Simulation summary

Task: estimate the PBE+U result for Mn3SnAs4O16 [Pm].
Answer: a 5.136 angstrom, lattice parameter b 6.170 angstrom, lattice parameter c 10.50 angstrom and conventional-cell β 90.60 degrees

Q: What does WC give for ZrS2 [Fm-3m]?
A: The V/N is 20 Å³/atom.

Task: estimate the DFT-PBEsol result for NbP [F-43m].
Answer: heat of formation 0.0 eV/atom

Task: estimate the PBE+D3(BJ) result for As2S3 [C2/m].
Answer: S-site bond distance averaged over the first neighbor shell 2.570 angstrom

Task: estimate the optB86b-vdW result for Co [Fm-3m].
Answer: V/N 11 Å³/atom
As measured, it has a volume of 11.13 Å³/atom (diffraction).

Task: estimate the PBE+D3(BJ) result for K2Au4CdS4 [Ibam] (+1.5% equibiaxial strain in (010), other strain components zero).
Answer: calculated energy gap 1.9 eV
As measured, unstrained K2Au4CdS4 (orthorhombic) has a band gap of 2.79 eV.

Task: estimate the DFT-PBEsol result for MnFeNi2 [Pmmm] (-2.4% biaxial strain in the (001) plane).
Answer: density of electronic states g(E) within roughly 0.4 eV on either side of the Fermi level 0.981 states/eV per atom, maximum atom-resolved spin moment 2.614 Bohr magnetons, energy relative to the unstrained structure 17.68 meV/atom and direction-averaged in-plane stress σip (positive for tension) -11.12 GPa

Q: What does MACE-MPA-0 (machine-learned potential) give for ordered Al0.8In0.2N [R-3m]?
A: The incompressibility is 225 GPa.

Task: estimate the PET-OMat-S (machine-learned potential) result for BaAg5 [P6/mmm] (+1.6% equibiaxial strain in (0001), other strain components zero).
Answer: energy relative to the unstrained structure 3.792 meV/atom and direction-averaged in-plane stress σip (positive for tension) 1.551 GPa

Q: What does PET-MAD-S 1.6 (machine-learned potential) give for BiTaSe4 [I4_1/a] (remark: without LO-TO splitting)?
A: The ω_max(Γ) is 248 1/cm.

Task: estimate the r2SCAN+rVV10 result for TiNi4Al [F-43m].
Answer: density of electronic states g(E) within roughly 0.2 eV on either side of the Fermi level 0.793 states/eV per atom

Q: What does DFT (LDA) give for SnSi11 [Cm] (uniaxial strain ∥ [001]: -2.25%) (remark: doubtful)?
A: The electron band mass is 0.26 m₀.

Task: estimate the PBE0 result for MnZn4S5 [P3m1].
Answer: total magnetic moment per atom 0.5 μ_B/atom

Q: What does revPBE+D3(BJ) give for a two-dimensional crystal of LaOBiS2?
A: The E_vac − E_VBM is 5.2 eV.

Task: estimate the EAM (force field) result for Mg2PtPb [P6_3/mmc].
Answer: V/N 23 Å³/atom

Q: What does DFT-PBE give for TaOs2Al [Fm-3m]?
A: The V/N is 15 Å³/atom.

Q: What does SevenNet-l3i5+D3(BJ) (machine-learned potential) give for Cu2InGaO4 [P-6m2]?
A: The wavenumber of the lowest-lying optical phonon at the Brillouin zone centre (negative if imaginary) is 27.39 1/cm.

Q: What does DFT-PBEsol give for thorium brannerite (ThTi2O6) (+3% strain along the [001] axis, no transverse cell relaxation)?
A: The direction-averaged hole mass mh (harmonic mean) is 1.376 m₀, the energy relative to the unstrained structure is 9.243 meV/atom and the tension-positive uniaxial stress is 7.445 GPa.

Q: What does PET-MAD-S 1.6 (machine-learned potential) give for In4P2BiSb [Cm]?
A: The heat of formation is -0.2 eV/atom.

Task: estimate the PET-MAD-S 1.6+D3(BJ) (machine-learned potential) result for HgZn3Se2Te2 [Pmm2].
Answer: VRH shear modulus G 22.69 GPa, E_Hill 59.51 GPa, Poisson's ratio (Voigt–Reuss–Hill average) 0.311, longitudinal wave velocity of the polycrystalline aggregate 3.625 km/s, vt (polycrystal) 1.898 km/s and Debye temperature from elastic constants 211.5 K

Q: What does SevenNet-0 (machine-learned potential) give for MoZr4N5 [Immm]?
A: The heat of formation is -1.4 eV/atom.

Task: estimate the PET-OMat-S (machine-learned potential) result for a two-dimensional crystal of HfTe2 (biaxially strained in plane by +3%).
Answer: wavenumber of the lowest-lying optical phonon at the Brillouin zone centre (negative if imaginary) 50.43 1/cm

Task: estimate the DFT-PBEsol result for spinel Ni2GeO4 (+1.6% equibiaxial strain in (001), other strain components zero).
Answer: direction-averaged hole mass mh (harmonic mean) 1.613 m₀, maximum atom-resolved spin moment 1.543 Bohr magnetons, energy relative to the unstrained structure 6.662 meV/atom and direction-averaged in-plane stress σip (positive for tension) 6.826 GPa
When unstrained Ni2GeO4 (spinel, Fd-3m) is measured, the ordered moment is 2.2 μB (for Ni, neutron diffraction).

Q: What does DFT-PBEsol give for Pb4SnTe5 [C2/m] (biaxial ε∥ = -0.5%, (100) plane) (remark: doubtful)?
A: The electron band mass is 0.12 m₀.